Simulation summary

At the DFT (r2SCAN) level, Cu$_{5}$Ni$_{2}$O$_{7}$ (C2/m) shows an average volume per atom of 10 Å3/atom.

At the DFT (r2SCAN) level, YPt$_{2}$Al (Pnma) shows an average volume per atom of 18 Å3/atom.

At the DFT (r2SCAN) level, NaRhSn (P4/nmm) shows an average volume per atom of 23 Å3/atom.

At the DFT (r2SCAN) level, TaMnBe (Amm2) shows an average volume per atom of 13 Å3/atom.

According to DFT (r2SCAN), Pb$_{3}$WO$_{6}$ (P1) has an average volume per atom of 16 Å3/atom.

According to DFT-PBE, Ta$_{3}$Nb$_{2}$WSi$_{2}$ (C2) has an average volume per atom of 17 Å3/atom.

At the DFT (r2SCAN) level, Hf3Ni2Ru3B2 (Pbam) shows an average volume per atom of 13 Å3/atom.

At the DFT-PBE level, HfGa$_{2}$ (I4$_{1}$/amd) shows an average volume per atom of 18 Å3/atom. In experiments on it, the volume is 17.36 Å³/atom (diffraction).

According to DFT (r2SCAN), Sm5ZnBi3 (P63/mcm) has an average volume per atom of 28 Å3/atom.

According to DFT (r2SCAN), NaAlS$_{2}$ (Pna2$_{1}$) has an average volume per atom of 23 Å3/atom.

At the DFT (r2SCAN) level, PuMgNi$_{4}$ (F$\bar{4}$3m) shows an average volume per atom of 14 Å3/atom.

According to r²SCAN+D4, C$_{8}$H$_{10}$O$_{2}$S$_{2}$ (P1) has an average volume per atom of 10 Å3/atom.

At the r²SCAN+rVV10 level, BiCdO$_{2}$Cl (P4mm) shows an average volume per atom of 20 Å3/atom. In experiments on BiCdO2Cl (P21/m), the volume is 18.65 Å³/atom (293 K, diffraction).

According to DFT-PBE, NpB$_{2}$ (neptunium diboride) (P6/mmm) has an average volume per atom of 11 Å3/atom. Measurements on NpB2 (P6/mmm) find a volume of 11.49 Å³/atom (diffraction).

According to DFT-PBE, LiSrSeI (P6$_{3}$mc) has an average volume per atom of 32 Å3/atom.

At the DFT (r2SCAN) level, YCo$_{3}$Ni$_{2}$ (P6/mmm) shows an average volume per atom of 14 Å3/atom.